Simulation summary

BaIn2P2 in P63/mmc, no. 194, at 300 kelvin | r2SCAN+rVV10 | cubic anharmonic force as a percentage of the harmonic force at classical thermal displacements: 19 | 100 × τ_4ph⁻¹/τ_total⁻¹ for heat-carrying modes: 9 | coherence contribution to lattice thermal conductivity in percent: 1
BiSbTe3 in R3m, no. 160 | r2SCAN+rVV10 | pressure dependence ∂ν_i/∂P of the highest-frequency vibration: 2.0 cm-1/GPa | Grüneisen parameter γ_i of the highest-wavenumber mode: 0.30 | minimum phonon Gruneisen parameter with a low-frequency cutoff of 50 cm-1: 0.1 | modulus of volume elasticity: 28 GPa
Zr3Ni2Pd2Sb4 in Pm | r2SCAN + SOC (remark: The undoped crystal's own electrons and holes change the coefficient by 10 μV/K or more up to 10²¹ per cm³ at 300 K, up to 10²¹ at 600 K and up to 10²¹ at 900 K, and the second set's often at heavier doping and lower temperature too. Those values, of which some even have their sign reversed, hang on the overlap, and on giving electrons and holes the same relaxation time. HSE06 gives these bands no gap) | smallest principal value of intrinsic σ/τ at 300 K: 13 ×10¹⁸ per Ω m s | smallest principal value of intrinsic σ/τ at 600 K: 15 ×10¹⁸ per Ω m s | smallest principal value of intrinsic σ/τ at 900 K: 17 ×10¹⁸ per Ω m s
TiP2O6F2 in P-3, at 300 K | r2SCAN+rVV10 | frequency at 50% cumulative lattice thermal conductivity for 100 nm grains: 83 cm^-1 | frequency at 90% cumulative lattice thermal conductivity for 100 nm grains: 389 cm^-1
AgCuAl2S4 in I-42m, no. 121 | HSE | clamped-ion dielectric permittivity ε(∞): 5.28 | refr. index: 2.30 | refractive index anisotropy (Δn): 0.068 | optical reflectivity at photon energies below E_g: 0.155 | optical polarizability: 22.1 Å³ per formula unit
minyulite (KAl2(PO4)2(OH)·4H2O) | r2SCAN+rVV10 and r2SCAN | stiffness matrix element C44: 33.2 GPa | stiffness matrix element C55: 36.6 GPa | stiffness matrix element C66: 56.6 GPa
VNiSi in Pnma, no. 62 | r²SCAN (remark: without LO-TO splitting) | ω_max(Γ): 434 cm^-1
LiInP2O7 in P21 | r²SCAN | strongest IR peak position: 1127 cm^-1 | maximum IR mode intensity: 1316 km/mol | IR intensity summed over all modes: 7695 km/mol | frequency of the highest polar LO mode: 1247 cm^-1
CuMnCr4S8 in F-43m, no. 216, at 600 kelvin | r²SCAN (remark: metallic, and in good metals electrons carry most of the heat; the lattice part leaves out scattering by electrons, so may be too high) | phononic part of the thermal conductivity: 6.3 W/m·K | isotopically pure lattice thermal conductivity: 6.3 W/m·K | κ_L at 100 nm grain size: 3.7 W/m·K | phonon thermal diffusivity: 2.8 mm²/s | constant-volume volumetric heat capacity ρc_v: 2.26 MJ/(m³ K) | heat-capacity-weighted anharmonic linewidth-to-frequency ratio in percent: 1.8
Y11Nb3O24 in P1, no. 1 | r²SCAN | calculated smallest valence-to-conduction band separation at the same k-point: 3.79 eV
NaBaBi in P-62m, no. 189 | r2SCAN+rVV10 | root-mean-square displacement of Na along one axis at 298 K: 0.149 angstrom | root-mean-square displacement of Ba along one axis at 298 K: 0.120 angstrom | root-mean-square displacement of Bi along one axis at 298 K: 0.114 angstrom
K3Ta3O6(BO3)2 in P-62m, no. 189 | r²SCAN | average volume per atom: 13.1 Å3/atom [measured: volume = 13.02 Å³/atom (diffraction)]